{"compound": "Au4PdSc (0 1 0) surface", "space_group": "C2/m", "system": "17.3 Å thin film", "method": "v2-sregTM", "mean density of states in a window of roughly ±0.2 eV centred on E_F [states/eV per atom]": 0.432}
{"compound": "Ga4V2Ca", "space_group": "I4/mmm", "system": "neutral antisite vanadium on the Ca sublattice, simulation box of 28 atoms", "method": "r²SCAN", "remark": "doubtful: the cells may be in different spin or electronic states, so their differences needn't come from the stated change", "mean density of states in a window of roughly ±0.4 eV centred on E_F [states/eV per atom]": 0.509, "DOS spin polarization near E_F [%]": -16.00, "net spin magnetic moment per cell [Bohr magnetons]": 3.276, "highest spin magnetic moment among all atomic sites [Bohr magnetons]": 2.597}
{"compound": "Ta2RuRhGaAl", "space_group": "Amm2", "method": "r²SCAN", "volume per atom [Å³/atom]": 15}
{"compound": "Cr3W (1 1 0) surface", "space_group": "Fm-3m", "system": "10.3 Å thin film", "method": "GGA-PBEsol", "γ_surf [J/m2]": 3.5}
{"compound": "CsInBr3", "space_group": "R-3", "system": "(10-10) surface, 4.7 Å film", "method": "HSE", "computed min. direct gap [eV]": 2.670}
{"compound": "In5Ni", "space_group": "I4/mcm", "system": "Pb_In center (10-fold site), 1 of 20 replaced", "method": "r²SCAN", "cell length a [Å]": 7.041, "unit-cell parameter c [Å]": 10.90, "average distance from the dopant site to its 10 nearest neighbors [Å]": 3.085, "relative change in mean atomic volume [%]": 1.603}
{"compound": "B2 AlNi", "method": "TPSS", "mean density of states in a window of roughly ±0.4 eV centred on E_F [states/eV per atom]": 0.447}
{"compound": "Ni3V2 (0 0 1) surface", "space_group": "Cmcm", "system": "4.1 Å thin film", "method": "PBEsol+SOC", "electron work function [eV]": 4.8}
{"compound": "SnTiHfS6", "space_group": "Cm", "method": "r²SCAN0", "remark": "doubtful: it includes the strain energy of another functional's geometry", "alloy formation enthalpy from the C2/m parent compounds HfSn2S6 and HfTi2S6 [meV per atom]": 15.98}
{"compound": "SnPt2Y2", "space_group": "P4/mbm", "method": "r²SCAN", "mean density of states in a window of roughly ±0.2 eV centred on E_F [states/eV per atom]": 0.469}
{"compound": "Al2AgMgSr", "space_group": "Imm2", "method": "mBEEF", "mean density of states in a window of roughly ±0.4 eV centred on E_F [states/eV per atom]": 0.445}
{"compound": "IrCs3F6", "space_group": "C2/m", "system": "neutral F_i center, relative to the pure elements, supercell of 30 atoms", "method": "r²SCAN", "formation energy E_f [eV]": -2.3}
{"compound": "NaSO4 (0 0 1) surface", "space_group": "P-1", "system": "17.3 Å thin film", "method": "r²SCAN", "electron affinity [eV]": 3.1}
{"compound": "Mo3V4", "space_group": "R-3m", "system": "Mn_V center (site 1 of 2), 1 of 16 replaced", "method": "GGA-PBEsol", "substitutional energy [eV]": -0.2}
{"compound": "Ga2Co3La", "space_group": "P6/mmm", "system": "Zn_Ga center, 1 of 12 replaced", "method": "r²SCAN+rVV10", "mean density of states in a window of roughly ±0.4 eV centred on E_F [states/eV per atom]": 0.694, "DOS spin polarization near E_F [%]": -39.84, "net spin magnetic moment per cell [Bohr magnetons]": 18.74, "highest spin magnetic moment among all atomic sites [Bohr magnetons]": 1.739}
{"compound": "delafossite AlAgO2", "space_group": "R-3m", "system": "Co_Ag center, 1 of 7 replaced", "experiment": "undoped AlAgO2 (R-3m): optical gap = 3.6 eV (powder, diffuse reflectance)", "method": "mBEEF", "computed max. energy gap near E_F [eV]": 1.086, "computed ε(lowest unoccupied) − ε(highest occupied) [eV]": 1.086}